Calculations on ZnCdSeTe (space group R3m) with PET-OMAD-S (machine-learned potential) yield an energy of formation of -0.50 eV per atom. With PET-OMAD-S (machine-learned potential), we obtain for ordered PtSi0.75Ge0.25 (space group R3m) an energy of formation of -0.52 eV per atom. With PET-OMAD-S (machine-learned potential), we obtain for Nb3Ti (space group P4/mmm) an energy of formation of 0.03 eV per atom. When AlTi (P4/mmm) is measured, the formation enthalpy is -72.7 kJ/mol. Calculations on γ-AlTi (space group P4/mmm) with RPA@r2SCAN yield an energy of formation of -0.41 eV per atom. With DFT-LDA, we obtain for TaSiAs (space group P4/nmm) an energy of formation of -0.59 eV per atom. With HSE06 hybrid DFT, we obtain for Ga2La2O2Se3S (space group Pmc21) an energy of formation of -1.98 eV per atom. Calculations on V2Pt3 (space group I4/mmm) with optB86b-vdW yield an energy of formation of -0.56 eV per atom. Calculations on SnLa4Se2S (space group I4/mmm) with HSE06 hybrid DFT yield an energy of formation of -1.92 eV per atom. Calculations on RhMg2 (space group I4/mcm) with r2SCAN meta-GGA yield an energy of formation of -0.38 eV per atom. With PET-OMat-S (machine-learned potential), we obtain for TiBC (space group P63/mmc) an energy of formation of -0.53 eV per atom. With rVV10, we obtain for BiLiS (space group P21/m) an energy of formation of -0.80 eV per atom. Calculations on Ga3AlCr (space group R-3m) with r2SCAN meta-GGA yield an energy of formation of -0.08 eV per atom. Calculations on TiAg2K2Se4 (space group C222) with rMS-RPBEl yield an energy of formation of -0.91 eV per atom. Calculations on Al2Ga3As4Sb (space group Imm2) with HSE06 hybrid DFT yield an energy of formation of -0.45 eV per atom. Calculations on SnZn3S4 (space group I-42m) with HSE06 hybrid DFT yield an energy of formation of -0.68 eV per atom. With DFT (PBEsol), we obtain for AlZn2Y (space group R-3m) an energy of formation of -0.32 eV per atom.